Calculated properties

crystal & symmetry & system & method & energy of formation [eV per atom] & lab value \\
\hline
Nb3SeS3 & P63/m & - & r2SCAN+D4 & -1.22 & - \\
Ba16Hf15SiO48 & Fm-3m & no spin & hybrid DFT (HSE06) & -3.40 & - \\
Ga15Cu32Sc16Si & No. 229 & - & DFT (r2SCAN) & -0.40 & - \\
Sn2O3 & No. 14 & - & hybrid DFT (HSE06) & -1.51 & - \\
ZnPd6La2 & No. 164 & - & DFT (r2SCAN) & -0.80 & - \\
Sn8CuPb27Te36 & No. 6 & - & r2SCAN+rVV10 & -0.42 & - \\
Cu2FeSc8 & No. 12 & - & r2SCAN+rVV10 & -0.10 & - \\
Al3La4O10 & No. 139 & - & DFT (r2SCAN) & -3.52 & - \\
Bi2AgHo & No. 129 & - & r2SCAN+rVV10 & -0.51 & - \\
LiMgPd2Al2 & Pmc21 & - & DFT (r2SCAN) & -0.62 & - \\
fcc Al & - & - & r2SCAN+rVV10 & 0.00 & - \\
CdHg3S4 & No. 121 & - & r2SCAN+rVV10 & -0.34 & - \\
V2TiN & No. 129 & - & DFT (r2SCAN) & -1.01 & - \\
PbBe15Te8S8 & C2 & - & r2SCANh & -0.72 & - \\
ScTi & Pbcm & no spin & r2SCAN+rVV10 & 0.06 & - \\
ZrHf3O8 & No. 121 & - & DFT (r2SCAN) & -3.74 & - \\
NbIn31Sb32 & P-43m & - & r2SCAN+rVV10 & -0.17 & - \\
Ba8In8O19 & Cm & - & hybrid DFT (HSE06) & -2.07 & - \\
RuCuO4 & No. 65 & - & r2SCAN+rVV10 & -0.91 & - \\
Sr2O2F2 & No. 12 & - & hybrid DFT (HSE06) & -2.99 & - \\
BiRbClF3 & No. 61 & - & DFT (r2SCAN) & -2.47 & - \\
TaZn2N3 & No. 36 & - & r2SCAN+rVV10 & -0.72 & - \\
Rb5O2F & Cmcm & - & DFT (r2SCAN) & -1.46 & - \\
Rh3HfB & No. 221 & - & DFT (PBEsol) & -0.78 & - \\
Sn4Ag4Er3 & No. 71 & - & DFT (r2SCAN) & -0.50 & - \\
GeAs2 & No. 55 & - & vdW-DF-cx & -0.03 & - \\
stumpflite (PtSb) & - & - & DFT (r2SCAN) & -0.43 & formation enthalpy -105 kJ/mol (298.15 K, direct synthesis calorimetry) \\
Co7Fe9 & No. 221 & - & r2SCAN+rVV10 & -0.21 & - \\
G-phase Ni16Mg6Ge7 & - & - & DFT (r2SCAN) & -0.36 & - \\
TiZn2O4 & No. 12 & - & hybrid DFT (HSE06) & -2.19 & TiZn2O4 (Fd-3m): formation enthalpy -1650 kJ/mol, or -2.443 eV/atom (298 K, experimental value quoted from Kubaschewski's tables) \\
kesterite CuLi2PS4 & - & - & DFT (r2SCAN) & -0.84 & - \\
In2Zr5C3 & No. 166 & - & DFT (r2SCAN) & -0.88 & - \\